Computed values

compound & space group & system & experiment & method & remark & result \\
\hline
SnSiGe₂ & Cm, no. 8 & -1% (001) biaxial strain & - & WC & - & average volume per atom 24.8 Å³/atom \\
zinc silicon nitride & R3m, no. 160 & pressure: 9 GPa & - & PBEsol+D3 & - & average volume per atom 9.9 Å³/atom \\
Ca₃GeAs & Pm3̄m, no. 221 & - & - & MS2 & - & average volume per atom 32.8 Å³/atom \\
SnSi3Ge4 & R3m & -1.2% biaxial strain in the (10-10) plane & - & PBEsol & - & average volume per atom 23.1 Å³/atom \\
post-perovskite magnesium metagermanate & Cmcm, no. 63 & - & MgGeO3 (Pbca): optical gap = 5.68 eV (polycrystal, 295 K, diffuse reflectance) & HSE06@PBE & - & theoretical min. direct gap 4.518 eV \\
MnCoPd₃Ni₃ & P4̄m2, no. 115 & +2% uniaxial deformation along [001] & - & PBEsol & - & density of states N(E) averaged over approximately EF ± 0.2 eV 1.083 states/eV per atom; spin polarisation near the Fermi level -68.24 %; highest spin moment of any atom 3.686 μ_B; strain energy 2.408 meV/atom; uniaxial stress σ (positive in tension) 3.135 GPa \\
Mo₆SnS₈ Chevrel phase & - & -1.6% uniaxial deformation along [0001] & unstrained Mo6SnS8 (R-3): volume = 18.54 Å³/atom (diffraction) & GFN1-xTB (tight binding) & - & average volume per atom 18.6 Å³/atom \\
NbWO4 & I-4m2 & - & - & vdW-DF-C09 & - & theoretical energy band gap 0.00 eV \\
LuBiSc2O6 & P4/mmm & - & - & PBE & doubtful: it includes the strain energy of another functional's geometry & formation energy per atom -2.47 eV/atom \\
Na₃Li₃Sb₂ & P3m1, no. 156 & - & - & PET-MAD-S 1.6 (machine-learned potential) & - & bulk modulus B 21 GPa \\
Ba₂PbHfO₆ & Fm3̄m, no. 225 & - & - & PBE & - & formation energy per atom -2.49 eV/atom \\
TaNi3GeSi3 & Pm & - & - & revPBE & doubtful: it includes the strain energy of another functional's geometry & formation energy per atom -0.25 eV/atom \\
ZrSe & P6₃/mmc, no. 194 & constrained to the ZrTe lattice & - & MACE-MPA-0 (machine-learned potential) & without LO-TO splitting & maximum zone-center phonon frequency (no LO-TO splitting) 127 cm⁻¹ \\
Al₂AsSb & R3m, no. 160 & - & - & rVV10 & - & average volume per atom 27.3 Å³/atom \\
HfCoB & P6̄2m, no. 189 & - & - & PBEsol & - & volumetric mass density 12.00 g cm⁻³; average nearest-neighbour interatomic distance 2.304 Å; a 6.010 Å; cell length c 3.295 Å; ⟨dNN⟩ (Co site, 12-fold coordination) 2.513 Å \\
Ba₂HfZrO₆ & P4/mmm, no. 123 & - & - & vdW-DF & doubtful & hole effective mass (harmonic mean over directions) 1.237 m_e \\